Computed values

HSE06 hybrid DFT run on ZnCd3O4 (P-43m) finished: calculated bandgap = 1.21 eV [experiment: ZnCd3O4 (alloy, Fm-3m): optical gap 2.8 eV]
DFT-LDA run on wurtzite SiGe (P63mc), -1.2% biaxial strain in the (11-20) plane finished: cell volume per atom = 20.8 Å³ per atom
SevenNet-0 (machine-learned potential) run on Fe₂Co₃Ni₃ (#166) finished: G_VRH = 42.22 GPa, Young's modulus (Voigt–Reuss–Hill average) = 112.5 GPa, C11 = 219.9 GPa, C12 = 68.48 GPa, C13 = 35.02 GPa, C33 = 292.1 GPa
r2SCAN meta-GGA run on Si (silicon), freestanding sheet finished: electron work function = 4.68 eV
DFT (PBEsol) run on ScAs (scandium arsenide) (#225), in the YAs lattice finished: average DOS within approximately ±0.2 eV of the Fermi level = 0.140 states/eV per atom, G_VRH = 35.82 GPa, Young's modulus (Voigt–Reuss–Hill average) = 83.34 GPa, C11 = 84.71 GPa, C12 = 19.50 GPa, C44 = 38.15 GPa
DFT (PBEsol) run on hexagonal gallium phosphide finished: volumetric mass density = 4.165 g cm⁻³, average nearest-neighbor distance = 2.351 Å, lattice parameter a = 3.832 Å, unit-cell parameter c = 6.315 Å, average distance from the P site to its 4 nearest neighbors = 2.354 Å [experiment: GaP (P63mc): a = 3.842, c = 6.335 Å (nanostructure, synchrotron X-ray diffraction); GaP (zincblende, F-43m): density 4.13 g/cm³ (300 K)]
MACE-MPA-0 (machine-learned potential) run on MgHgS₂ (#160) finished: lowest optical phonon frequency at Γ (imaginary shown as negative) = 49.02 1/cm
WC run on cubic lithium sulfide, biaxial ε∥ = -1%, (001) plane finished: strain energy = 0.911 meV atom⁻¹, mean biaxial stress (tension positive) = -0.960 GPa
DFT (PBE) run on B2 MnNi (Pm-3m) finished: net spin moment = 2.21 Bohr magnetons per atom
DFT (PBEsol) run on PbC (#166) finished: average DOS within approximately ±0.2 eV of the Fermi level = 0.344 states/eV per atom, average Fermi velocity = 7.651 10⁵ m/s
DFT (PBE) run on hexagonal Pd₂Ge (#189), biaxial ε∥ = -1.5%, (0001) plane finished: cell volume per atom = 15.5 Å³ per atom
r2SCAN meta-GGA run on W₃ReS₈ (#187), pressurized to 1.5 GPa finished: average DOS within approximately ±0.4 eV of the Fermi level = 0.233 states/eV per atom
DFT (PBE) run on Cu₂InGaSe₄ (#82), biaxial ε∥ = -1.5%, (001) plane finished: strain along the (001) plane normal = 1.829 %
DFT-LDA run on SnSi₃O₈ (#5) (remark: without LO-TO splitting) finished: ω_max(Γ) = 1104 1/cm
DFT (PBEsol) run on Cd5Sn (R32), +1% biaxial strain in the (0001) plane finished: average DOS within approximately ±0.2 eV of the Fermi level = 0.403 states/eV per atom, mean biaxial stress (tension positive) = 1.083 GPa
MACE-MPA-0 (machine-learned potential) run on Zn₂SSe (#156), under biaxial strain of -3.6% in the (0001) plane, other dimensions fixed finished: strain energy = 29.37 meV atom⁻¹, mean biaxial stress (tension positive) = -6.459 GPa
DFT (PBEsol) run on RuO2 (Fm-3m) finished: energy relative to the rutile phase = 166.4 meV atom⁻¹
DFT (PBE) run on CuGaSi (#129), under biaxial strain of -4.5% in the (001) plane, other dimensions fixed (remark: doubtful) finished: strain energy = 42.85 meV atom⁻¹
DFT-LDA run on α-manganese(II) sulfide, pressurized to 12 GPa (remark: not the ground state) finished: average DOS within approximately ±0.2 eV of the Fermi level = 0.817 states/eV per atom, average Fermi velocity = 5.502 10⁵ m/s, spin polarization P close to the Fermi level = -29.92 %, maximum spin magnetic moment on a single atom = 3.265 μ_B [experiment: MnS (α, Fm-3m) at ambient pressure: ordered moment 5 μB (for Mn, 4.2 K)]
DFT-LDA run on PbMg₂SeTe₂ (#44) (remark: doubtful) finished: reciprocal of the direction-averaged inverse hole effective mass = 0.877 m_e
rVV10 run on CsCl-type MgSc, under uniaxial strain of -2% in the [110] direction finished: calculated bandgap = 0.00 eV
DFT (PBE) run on TiMoCoAu (#99), biaxial ε∥ = +1.6%, (001) plane finished: average DOS within approximately ±0.2 eV of the Fermi level = 1.067 states/eV per atom, average Fermi velocity = 2.498 10⁵ m/s, strain energy = 5.800 meV atom⁻¹, mean biaxial stress (tension positive) = 3.940 GPa
r2SCAN meta-GGA run on CdZn4S5 (P3m1), -2% biaxial strain in the (0001) plane finished: calculated Eg^dir = 1.808 eV [experiment: CdZn4S5 (alloy, F-43m): band gap 3.25 eV (film, 190 nm, optical absorption)]
DFT (PBEsol) run on Cs₅NaSe₃ (#189) finished: ΔHf = -0.96 eV per atom
WC run on wurtzite boron phosphide, pressurized to 5 GPa finished: lowest optical phonon frequency at Γ (imaginary shown as negative) = 203.1 1/cm
DFT (PBEsol) run on CoNi₄Si₁₀ (#139) finished: average DOS within approximately ±0.4 eV of the Fermi level = 0.247 states/eV per atom
DFT (PBE) run on InS, sheet, -1.5% uniaxial strain in its plane, at right angles to a shortest lattice vector finished: electron affinity = 4.61 eV
PET-OMat-S+D3(BJ) (machine-learned potential) run on LiSbS₂ (#166), under uniaxial strain of -1% in the [112̄0] direction finished: strain energy = 0.502 meV atom⁻¹, stress along the uniaxial loading direction (positive for tension) = -0.810 GPa
DFT (PBEsol) run on Ti₂NiSi₆ (#71), in the Co₂NiSi₆ lattice finished: average nearest-neighbor distance = 2.216 Å, average distance from the Ti site to its 8 nearest neighbors = 2.413 Å
r2SCAN meta-GGA run on Sr2PdO3 (Immm), +1% uniaxial strain along [001] (remark: without LO-TO splitting) finished: ω_max(Γ) = 633 1/cm
PET-MAD-S 1.6+D3(BJ) (machine-learned potential) run on Sb₂OSe₂, freestanding sheet finished: in-plane ⟨Y2D⟩ = 164.3 N/m
CHGNet 0.3.0 (machine-learned potential) run on InGa₂N₃ (#119) (remark: without LO-TO splitting) finished: ω_max(Γ) = 558 1/cm